Simulation summary

- rhombohedral sodium lithium gold carbide NaLi₂Au₃C₆ (space group R32, No. 155): DFT (r2SCAN) cell volume per atom 17.6 A^3/atom
- SrHfO3 (space group Cmcm), +3% biaxial strain in the (001) plane: r2SCAN-L computed direct band gap 3.388 eV [observed: SrHfO3 (Pnma): band gap 6.1 eV (film, spectroscopic ellipsometry)]
- orthorhombic SrMgAuSiGe (space group C222₁, No. 20): DFT (r2SCAN) cell volume per atom 21.1 A^3/atom
- tetragonal Ag₂SbAlS₄ (space group I-4, No. 82): PET-OMat-S (machine-learned potential) enthalpy of formation -0.40 eV per atom
- monoclinic ordered Sn₀.₈₇₅Ge₀.₁₂₅ (space group Cm, No. 8): DFT (r2SCAN) mass per unit volume 5.569 g cm⁻³, mean NN distance 2.755 angstrom, cell parameter a 16.95 angstrom, lattice constant b 4.552 angstrom, c-axis lattice parameter 7.886 angstrom, conventional-cell β 117.6 degrees
- Ga3NAs2 (space group P3m1), at 1.5 GPa: DFT (LDA) cell volume per atom 18.0 A^3/atom
- monoclinic ordered LuAl₀.₅In₀.₅O₃ (space group P2₁/c, No. 14): MACE-MPA-0+D3(BJ) (machine-learned potential) lowest optical-branch frequency at the BZ center (negative for an imaginary mode) 74.46 cm-1
- trigonal ordered Ga₁.₅Al₁.₅PBi₂ (space group P3m1, No. 156): hybrid DFT (HSE06) computed electronic band gap 0.00 eV